Simulation summary

monoclinic WMo5Cr2N8 [No. 8] was studied in r2SCAN meta-GGA, where its electronic DOS in a window of about ±0.4 eV centered on the Fermi energy equals 0.425 states/eV per atom. Within HSE06@PBE, rhombohedral Li2TaNbO6 [No. 146] (+3.6% uniaxial strain along [0001], other dimensions held) is found to have a calculated electronic band gap of 5.38 eV. trigonal ZnMg2SnO5 [No. 156] was studied in rev-vdW-DF2, where its calculated density equals 4.831 g/cm³, its mean nearest-neighbor separation equals 2.023 Å, its unit-cell parameter a equals 3.316 Å, its length of lattice vector c equals 11.29 Å and its average distance from the Mg site to its 3 nearest neighbors equals 1.980 Å. Within MACE-MPA-0 (machine-learned potential), tetragonal SnZn3Te4 [No. 123] (at 4 GPa) is found to have a V/N of 24.4 A^3/atom. MnP-type PdSi [No. 62] was studied in r2SCAN meta-GGA, where its electronic DOS in a window of about ±0.4 eV centered on the Fermi energy equals 0.260 states/eV per atom. Within MACE-MPA-0 (machine-learned potential), hexagonal TaC [No. 187] (on the lattice of MoC) is found to have a Hill-averaged shear modulus GH of 136.7 GPa, an E_VRH of 379.5 GPa, an elastic constant C11 of 786.7 GPa, an elastic constant C12 of 549.4 GPa, an elastic constant C13 of 376.7 GPa and an elastic constant C33 of 897.9 GPa. In the lab, unstrained TaC (B1, Fm-3m) shows a shear modulus of 220 GPa (300 K). In the lab, unstrained TaC (Fm-3m) shows a Young's modulus of 487 GPa (nanoindentation). Mg4S3Te [Pm] (+1.5% uniaxial strain along [010]) was studied in DFT (PBEsol), where its electron band mass equals 0.23 m_e. cubic La2C3 [No. 220] (-1.6% biaxial strain in the (001) plane) was studied in DFT (PBE), where its electronic DOS in a window of about ±0.4 eV centered on the Fermi energy equals 0.665 states/eV per atom, its strain energy equals 5.363 meV atom⁻¹ and its average in-plane stress (σxx + σyy)/2 (tensile > 0) equals -3.173 GPa.